When Ga2HfZr [P21/c] is calculated with PET-MAD-S 1.6 (machine-learned potential), the average volume per atom is 18.8 Å^3/atom.

We ran GGA-PBEsol on N3Y4 [R-3m] (under an applied pressure of 4 GPa) and found that its average volume per atom is 16.3 Å^3/atom.

When GdNiSi [I41md] is calculated with HSE, the average volume per atom is 18.4 Å^3/atom.

We ran PET-OMat-S (machine-learned potential) on AlMg2NaS3Se [Cm] ((010)-plane biaxial strain: +1%) and found that its average volume per atom is 24.3 Å^3/atom.

We ran r²SCAN on Ag4CuNiSn2 [Pm] and found that its average volume per atom is 17.1 Å^3/atom.

When CrRh6Ru2 [C2/m] is calculated with r²SCAN, the average volume per atom is 13.4 Å^3/atom.

We ran MS1 on MgTe2O5 [C2/c] and found that its average volume per atom is 14.4 Å^3/atom. Experiment gives MgTe2O5 (Pbcn) a volume of 14.44 Å³/atom (295 K, diffraction).

When CoScSi2Ti [C2/m] is calculated with r²SCAN, the average volume per atom is 14.8 Å^3/atom.